## Na₂LiAg₂F₅ (Imm2, #44)
PBEsol results
theoretical electronic band gap: 0.73 eV

## Pb₂SnTiO₆ (P4/mmm, #123)
PBEsol0 results
theoretical electronic band gap: 3.72 eV

## Cs₄HfTiCl₁₂ (R3̄m, #166), external pressure of 8 GPa
revPBE results
theoretical electronic band gap: 2.31 eV

## B₂NP (R3m, #160), +2% biaxial strain parallel to (0001)
HSE03 results
theoretical electronic band gap: 1.07 eV

## LiScO₂ (I4₁/amd, #141)
GW (G0W0@PBEsol) results
theoretical electronic band gap: 6.29 eV

## W2V5N7 (P-6m2)
SCAN results
theoretical electronic band gap: 0.00 eV

## LiNbO₃ (P4mm, #99), +2.25% [001]/[110] shear strain
HSE06@PBE results
theoretical electronic band gap: 3.83 eV
expt.: unstrained LiNbO3 (ferroelectric, R3c): optical gap 3.78 eV (direct, optical absorption)

## ordered Mg₀.₅Cd₀.₅Se (R3m, #160), lattice parameters set to MgZnSe₂ values
HSE06@PBE results
theoretical electronic band gap: 2.40 eV

## hcp Ti
PBE+SOC results
theoretical electronic band gap: 0.00 eV
expt.: band gap 0 eV (a metal, no gap)

## LiAg₃Cl₄ (C2/m, #12), -1.5% biaxial strain parallel to (001)
PBE results
theoretical electronic band gap: 1.43 eV

## Zr₃N₄ (I4̄3d, #220)
PBEsol results
theoretical electronic band gap: 1.45 eV
expt.: Zr3N4 (cubic Th3P4 type, I-43d): band gap 1.6 eV (direct; spectroscopy combined with theory, soft X-ray spectroscopy)

## ThPt₂Ge₂ (I4/mmm, #139)
r2SCAN results
theoretical electronic band gap: 0.00 eV

## Co₃Pt₂Cu₃Al₈ (Pmm2, #25), +2.4% biaxial strain parallel to (001)
r2SCAN results
theoretical electronic band gap: 0.00 eV

## W₂Si (I4/mcm, #140)
PBEsol results
theoretical electronic band gap: 0.00 eV

## NiAs₃ (Im3̄, #204), lattice parameters set to NiP₃ values
r2SCAN results
theoretical electronic band gap: 0.00 eV

## Sc₂AlGaO₆ (R3, #146)
HSE06 results
theoretical electronic band gap: 6.61 eV

## Ti₄S₃Se₄Te (P3m1, #156)
r2SCAN+rVV10 results
theoretical electronic band gap: 0.00 eV

## VWCO (R3m, #160)
PW91 results
theoretical electronic band gap: 0.00 eV

## ordered W₀.₂₅Mo₀.₇₅S₂ (Pmm2, #25), +1.5% biaxial strain parallel to (010)
rev-vdW-DF2 results
theoretical electronic band gap: 0.74 eV

## SnSi₂O₆ (C2, #5), -0.75% biaxial strain parallel to (001)
HSE06@PBE results
theoretical electronic band gap: 5.22 eV

## YAlN₂ (C2/m, #12)
vdW-DF-cx results
theoretical electronic band gap: 0.53 eV

## K2InGaSe4 (I-42m)
PBEsol results
theoretical electronic band gap: 1.93 eV

## ordered CdS₀.₇₅Te₀.₂₅ (Amm2, #38), +3% biaxial strain parallel to (010)
revTPSS results
theoretical electronic band gap: 0.46 eV

## Ga₃AlP₃As (Cm, #8), +3% biaxial (001) strain at constant perpendicular cell length
r2SCAN results
theoretical electronic band gap: 1.34 eV